Computed values

[GW (G0W0 from PBEsol)] trigonal Sc2AlN3 (P-3m1): calculated energy band gap = 1.46 eV
[GLLB-SC] Ga3TeSeS, two-dimensional (2D) nanosheet, under an in-plane biaxial strain of +0.75%: calculated energy band gap = 2.71 eV
[GLLB-SC] VReSe4, sheet, on the lattice of VReS4: calculated energy band gap = 1.53 eV
[HSE06@PBE] hexagonal tungsten sulfoselenide (P-6m2), biaxially strained by -2.4% in the (0001) plane: calculated energy band gap = 1.01 eV; vs lab value: WSeS (P3m1): optical gap 1.89 eV (film, 1 layer, 4 K, reflectance contrast and photoluminescence)
[DFT (LDA)] orthorhombic BaMg14Ga (Amm2), biaxially strained by +1% in the (010) plane, cell otherwise fixed: calculated energy band gap = 0.00 eV
[rSCAN] orthorhombic InGaAlP3 (Imm2), biaxially strained by +2% in the (001) plane: calculated energy band gap = 1.64 eV
[DFT-PBE] rhombohedral lanthanum gallate, biaxially strained by +0.75% in the (0001) plane: calculated energy band gap = 3.62 eV; vs lab value: unstrained LaGaO3 (orthorhombic perovskite, Pnma): band gap 4.4 eV
[DFT (LDA)] WCrP2Cl2 (P-6m2), at 1.5 GPa: calculated energy band gap = 0.00 eV
[DFT-PBE] monoclinic SnPbGeSi3N8 (Pm), biaxially strained by +2% in the (001) plane, cell otherwise fixed: calculated energy band gap = 1.00 eV
[optB88-vdW] CoCu3 (P-6m2): calculated energy band gap = 0.00 eV
[DFT-PBEsol] hexagonal YbMg2 (P6_3/mmc), keeping the CaMg2 lattice (remark: 4f levels left out): calculated energy band gap = 0.00 eV
[DFT (LDA)] monoclinic Bi3SbTe6 (Pm) (remark: doubtful: the gap is so narrow that the bands may be crossed or inverted): calculated energy band gap = 0.09 eV
[DFT-PBE] rhombohedral ScMnNi4In2 (R-3m), biaxially strained by +1.5% in the (0001) plane, cell otherwise fixed: calculated energy band gap = 0.00 eV
[mBJ] orthorhombic ordered Mg0.75Zn0.25O (Pmm2), biaxially strained by +1.5% in the (010) plane, cell otherwise fixed: calculated energy band gap = 3.70 eV
[DFT-PBE] rhombohedral hafnium nitride chloride (R-3m), biaxially strained by +0.8% in the (0001) plane: calculated energy band gap = 2.21 eV; vs lab value: unstrained HfNCl (β, R-3m): band gap 3.5 eV (indirect, approximate)
[HSE06@PBE] orthorhombic Zn3SSeTe (Imm2): calculated energy band gap = 2.05 eV
[rSCAN] GeSb2SeTe3, two-dimensional (2D) nanosheet: calculated energy band gap = 0.38 eV
[DFT-PBEsol] Zn4ZrP2Sb2 (P4/mmm), on the lattice of Zn4ZrP2As2: calculated energy band gap = 0.00 eV
[vdW-DF2] monoclinic HfTi2SiO8 (Pm): calculated energy band gap = 1.61 eV
[RPBE] orthorhombic MnFe2CoNi8 (Pmm2), +2.4% [010] uniaxial strain, lateral dimensions fixed: calculated energy band gap = 0.00 eV
[mBJ] orthorhombic GeSi2O6 (C222): calculated energy band gap = 7.25 eV
[rev-vdW-DF2] trigonal GeVCSn (P3m1): calculated energy band gap = 0.00 eV
[DFT-r2SCAN] 2H-CuInO2 (P63/mmc): calculated energy band gap = 0.50 eV
[HSE06@PBE] rhombohedral lanthanum lutetium oxide (R-3c): calculated energy band gap = 6.29 eV; vs lab value: LaLuO3 (perovskite, Pnma): optical gap 5.6 eV